formula & space group & case & expt. & method & result \\
\hline
C$_{24}$H$_{12}$ & P2$_{1}$/c & - & C24H12 (P21/c): optical gap = 2.8 eV (film, 100 nm, electron energy-loss spectroscopy) & M06-2X & calculated E$_{gap}$ 5.2 eV \\
NiPdZn$_{10}$ & Imm2 & +0.75% uniaxial strain along [010] & - & MACE-MPA-0 (machine-learned potential) & energy difference ΔE with respect to the unstrained lattice 0.241 meV atom⁻¹; uniaxial stress σ (positive in tension) 0.729 GPa \\
HfSn2PtSe8 & P2/m & - & - & r2SCAN+D3(BJ) & cell volume per atom 25 Å³ per atom \\
CrCo$_{2}$ & Cmcm & - & - & MEAM (force field) & bulk modulus B 196 GPa \\